Calculated properties

Task: estimate the MACE-MPA-0 (machine-learned potential) result for orthorhombic GaBiO₄ [Cmmm].
Answer: E_form -1.35 eV per atom

Task: estimate the r2SCAN meta-GGA result for the (110) surface of MgPd5Al4 [P4/mmm] (4.3 Å film).
Answer: mean distance to the closest neighbouring atom 2.569 Å, distance between the top and bottom atomic planes of the slab 2.255 Å and minimum distance between any two atoms 2.480 Å

Q: What does r2SCAN meta-GGA give for Al3PAs2 [C2]?
A: The E_form is -0.67 eV per atom.

Q: What does GAM give for Sb replacing Si in orthorhombic silicon disulfide (1 in 12)?
A: The net spin magnetization integrated over the cell is 0.999 μB and the largest local magnetic moment (spin contribution) is 0.213 μB.

Task: estimate the HSE06 hybrid DFT result for the (110) surface of Ag4Cu [P4/mmm] (8.1 Å film).
Answer: computed E_g 0.00 eV

Q: What does GGA-PBEsol give for a neutral O interstitial in rhombohedral Ca₂Pt₃Zn [R-3m] (24-atom cell)?
A: The D(E) averaged from about 0.4 eV below to about 0.4 eV above E_F is 0.365 states/eV per atom.

Q: What does r2SCAN meta-GGA give for a (11-20)-oriented rhombohedral CoPt₂Pd surface [R-3m] (6.8 Å film)?
A: The electron work function is 4.81 eV.

Task: estimate the MGGAC result for monoclinic Hf₂ZrS₄Se₂ [Cm].
Answer: direction-averaged hole mass m_h (harmonic mean) 0.388 m_0

Task: estimate the rVV10 result for orthorhombic YCuMnTe₃ [Cmcm].
Answer: average volume per atom 28.4 Å^3/atom

Task: estimate the GGA-PBEsol result for a (010)-oriented orthorhombic La₂In surface [Pnma] (5.5 Å film).
Answer: surface energy 0.79 J/m²

Task: estimate the MACE-MPA-0 (machine-learned potential) result for hexagonal MgNi₂Te₃ [P6₃22].
Answer: arithmetic mean of the Voigt and Reuss shear moduli 20.17 GPa, Hill-averaged Young's modulus 55.08 GPa, highest phonon frequency at q = 0 for the cell used in the calculation 267.6 cm-1, Poisson's ratio (Hill) 0.365, polycrystalline longitudinal sound velocity 3.729 km s⁻¹ and v_t (polycrystal) 1.718 km s⁻¹

Task: estimate the GGA-PBEsol result for a (100)-oriented orthorhombic NiAuSn₂ surface [Pmmn] (7.7 Å film).
Answer: computed E_g 0.00 eV

Q: What does BEEF-vdW give for Sn replacing As in trigonal In₂GaP₂As [P-3m1] (1 in 4)?
A: The D(E) averaged from about 0.4 eV below to about 0.4 eV above E_F is 0.434 states/eV per atom.

Q: What does PBEsol+DMFT give for a (11-20)-oriented rhombohedral RuCo₃Cu surface [R3m] (3.8 Å film)?
A: The computed E_g is 0.00 eV.

Q: What does r2SCAN meta-GGA give for trigonal La₂Pd₄InAl [P-3m1]?
A: The unit-cell parameter a is 4.552 Å and the cell parameter along the c axis is 9.570 Å.

As measured, Bi2Te3 (R-3m) has a volume of 33.95 Å³/atom (diffraction).
Task: estimate the r²SCAN+D3(BJ) result for orthorhombic Bi₂Te₃ (bismuth telluride) [Pnma].
Answer: average volume per atom 35.1 Å^3/atom

Q: What does r2SCAN meta-GGA give for the (010) surface of Pb3SnSSe3 [Cm] (10.6 Å film)?
A: The conduction band minimum below the vacuum level is 3.74 eV.

Q: What does vdW-DF2 give for a (010)-oriented orthorhombic Ag₇Zn₂Ga₂ surface [Imm2] (17.6 Å film)?
A: The D(E) averaged from about 0.2 eV below to about 0.2 eV above E_F is 0.296 states/eV per atom.

Task: estimate the optB88-vdW result for trigonal Pt₄S₃Te₅ [P3m1].
Answer: D(E) averaged from about 0.4 eV below to about 0.4 eV above E_F 0.341 states/eV per atom

Q: What does OFR2 give for Si replacing Ga in rhombohedral Ta₅Ga₂C₃ [R-3m] (1 in 8)?
A: The D(E) averaged from about 0.4 eV below to about 0.4 eV above E_F is 0.294 states/eV per atom.

Task: estimate the DFT-LDA result for S replacing P in rhombohedral Y₂PTe [R3m] (14.3% S).
Answer: D(E) averaged from about 0.4 eV below to about 0.4 eV above E_F 0.437 states/eV per atom

Q: What does GGA-PBEsol give for a (110)-oriented cubic Cs₂NaCrF₆ surface [Fm-3m] (12.2 Å film)?
A: The magnetization M is 0.30 μB/atom.

Task: estimate the HSE06 hybrid DFT result for a neutral missing Hf atom (site 1 of 2) in monoclinic Hf₄Nb₂Al₃C₃ [C2/c] (24-atom cell).
Answer: D(E) averaged from about 0.4 eV below to about 0.4 eV above E_F 0.339 states/eV per atom

Task: estimate the r2SCAN meta-GGA result for rhombohedral TaRuCu₃Pt [R3m].
Answer: E_form -0.08 eV per atom

Task: estimate the DFT-LDA result for a (10-11) film of Ti₄Mo₃ (about 11 Å thick ({433} on the underlying cubic axes), with Hf for the outermost Ti).
Answer: D(E) averaged from about 0.2 eV below to about 0.2 eV above E_F 1.407 states/eV per atom

Q: What does GGA-PBEsol give for a (100)-oriented tetragonal MgHg₂Zn₂Te₅ surface [I-4m2] (4.5 Å film)?
A: The computed E_g is 1.48 eV.

Q: What does HSE06 hybrid DFT give for a (11-20)-oriented trigonal Mn₂Rh₃Ge surface [P-3m1] (8.5 Å film)?
A: The magnetization M is 1.62 μB/atom.

Task: estimate the PET-OMAD-S (machine-learned potential) result for triclinic ScAg₅O₉ [P1] (middle pair).
Answer: pair interaction energy E_int (negative values indicate attraction) -0.125 eV

Q: What does PET-OMat-S (machine-learned potential) give for Cr replacing Nb in CuAu-type NbIr (1 in 16)?
A: The energy of substitution is 0.60 eV.

Task: estimate the r2SCAN meta-GGA result for Bi replacing Sr (12-fold site) in n = 2 Ruddlesden–Popper Sr₃Ti₂O₇ (1 in 6) (remark: doubtful: the moment doesn't fit the electron count, so bands are partly filled on this k-mesh).
Answer: net spin magnetization integrated over the cell 0.748 μB and largest local magnetic moment (spin contribution) 0.176 μB

When SrCuSF (P4/nmm) is measured, the band gap is 3.1 eV.
Task: estimate the HSE06 hybrid DFT result for tetragonal SrCuSF [P4/nmm].
Answer: computed largest energy gap near the Fermi level 2.810 eV and computed occupied-unoccupied gap 2.810 eV

Q: What does optB88-vdW give for W6Se3S [Amm2]?
A: The D(E) averaged from about 0.4 eV below to about 0.4 eV above E_F is 0.802 states/eV per atom.